Calculated properties

Compound	Space group	Case	Functional	Remark	Result	experimental value
monoclinic H4CoO2F2	C2/m, no. 12	-	r2SCAN+rVV10	-	largest atomic spin magnetic moment 2.738 μ_B	-
tetragonal NaNiTl2F6	I4/mmm, no. 139	in the NaPdTl2F6 lattice	DFT (r2SCAN)	-	largest atomic spin magnetic moment 0.882 μ_B	-
monoclinic Na2NiPbO4	P2/m, no. 10	-	HISS	-	largest atomic spin magnetic moment 1.772 μ_B	-
rhombohedral SrMnO3	R-3c, no. 167	-	hybrid DFT (HSE06)	not the ground state	largest atomic spin magnetic moment 2.675 μ_B	SrMnO3 (Pm-3m): ordered moment 2.6 μB (for Mn, 77 K, neutron diffraction)
tetragonal Tl2MnSnTe4	I-42m, no. 121	-	PBEsol+SOC	-	largest atomic spin magnetic moment 4.172 μ_B; maximum absolute local orbital moment 0.037 μ_B	-
orthorhombic NdNi4Cu	Cmmm, no. 65	biaxial ε_∥ = +1.5%, (001) plane	vdW-DF2	-	largest atomic spin magnetic moment 2.954 μ_B	-
trigonal BaSrMn4O8	P-31m, no. 162	-	hybrid DFT (HSE06)	-	largest atomic spin magnetic moment 3.859 μ_B	-
trigonal MgMoF6	P-31c, no. 163	biaxial ε_∥ = +0.8%, (0001) plane	HSE12s	-	largest atomic spin magnetic moment 1.317 μ_B	-
Sc2MnVO6	R3	-	r2SCAN+rVV10	-	largest atomic spin magnetic moment 3.959 μ_B	-
FrKMnF5	Pmmm	-	DFT (r2SCAN)	-	largest atomic spin magnetic moment 3.408 μ_B	-
tetragonal Rb2VF4	I4/mmm, no. 139	collinear up-up-down state	PBEsol+U	-	largest atomic spin magnetic moment 2.227 μ_B; energy with respect to the calculation started from parallel spins -17.18 meV per V atom	-
Ag2CoI4	P-42m	spins up-up-down	DFT-PBEsol	-	largest atomic spin magnetic moment 2.293 μ_B; ΔE with respect to the parallel-spin start -6.020 meV per Co atom	-
α-TeVO4	P21/c	-	HSEsol	-	largest atomic spin magnetic moment 1.023 μ_B	-
orthorhombic Ag2CuF4	Cmce, no. 64	biaxial ε_∥ = +0.5%, (001) plane	PBEsol+U+D3(BJ)	-	largest atomic spin magnetic moment 0.725 μ_B	-
trigonal Rb2LiCrI6	P-3m1, no. 164	biaxial ε_∥ = -2.25%, (0001) plane	M06-2X	-	largest atomic spin magnetic moment 3.311 μ_B	-
cubic K2VBr6	Fm-3m, no. 225	AFM stacking of FM (001) layers	hybrid DFT (HSE06)	-	largest atomic spin magnetic moment 1.083 μ_B	-
monoclinic CrBr2	C2/m, no. 12	-	PBEsol+SOC	-	largest atomic spin magnetic moment 3.717 μ_B; maximum absolute local orbital moment 0.006 μ_B	-
monoclinic Cr2Cu2SbS6	C2/m, no. 12	spiral order, spins rotating in 120° steps	hybrid DFT (HSE06)	-	largest atomic spin magnetic moment 2.914 μ_B	-
orthorhombic La2NiSe4	Fmmm, no. 69	-	DFT (r2SCAN)	-	largest atomic spin magnetic moment 1.082 μ_B	-
monoclinic MnSbS2Br	C2/m, no. 12	biaxial ε_∥ = -3%, (001) plane	HSEsol	-	largest atomic spin magnetic moment 4.529 μ_B	-
rhombohedral NaGdO2	R-3m, no. 166	-	hybrid DFT (HSE06)	-	largest atomic spin magnetic moment 6.842 μ_B	-
tetragonal Mn2PbAl	P4/mmm, no. 123	-	DFT-PBEsol	doubtful: the cells may differ in a second way, such as a distortion that only some of them made, so their differences needn't come from the stated change	largest atomic spin magnetic moment 2.973 μ_B	-
Ni2SiO4	Fd-3m	at 5 GPa	HLE17	-	largest atomic spin magnetic moment 1.594 μ_B	Ni2SiO4 (Pnma) at ambient pressure: ordered moment 2.03 μB (for Ni, 2 K, neutron powder diffraction)
orthorhombic CsErCdTe3	Cmcm, no. 63	uniaxial strain ∥ [001]: -0.75%	DFT (r2SCAN)	-	largest atomic spin magnetic moment 2.842 μ_B	-